Simulation summary

Ta-Ti-W compound TaTiW4 (space group C2/m), +0.8% uniaxial deformation along [010] | PBEsol | computed band gap 0.00 eV
Ga3B3As4Sb2 (space group P3m1) | TASK | computed band gap 0.00 eV
TiW3S4Se4 (space group P3m1) | GFN1-xTB (tight binding) (remark: doubtful: it relaxed to a cell whose proportions differ from the given one's by over 8%) | computed band gap 0.09 eV
sodium zinc aluminum selenide NaZn2AlSe4 (space group I-42m) | HSE06 | computed band gap 2.71 eV
CaSiF6 (space group R-3) | HSE06 (remark: doubtful: it relaxed to a cell whose proportions differ from the given one's by over 8%) | computed band gap 9.78 eV
Si5Ge4Sn (space group Imm2) | HSE06 | computed band gap 0.67 eV
VWSiC3 (space group P3m1) | LDA | computed band gap 0.00 eV
C10H10Cl4N2Pt (space group C2/m) | GW (G0W0 from HSE06) | computed band gap 3.31 eV
La-Pt-Ni-Pd compound La2Pt8NiPd (space group P6/mmm), +2% biaxial (10-10) strain at constant perpendicular cell length | HSEsol | computed band gap 0.00 eV
C3Si (space group Pmma) | WC | computed band gap 0.29 eV
sodium chloride (NaCl) (space group R3m), (11-20) biaxial strain, ε = -3% | mBJ | computed band gap 8.93 eV [experimental value: unstrained NaCl (Fm-3m): band gap = 9.0 eV]
Ag-Pd-Al compound Ag5PdAl9 (space group R3), +3.6% biaxial (10-10) strain at constant perpendicular cell length | HSE06 | computed band gap 0.00 eV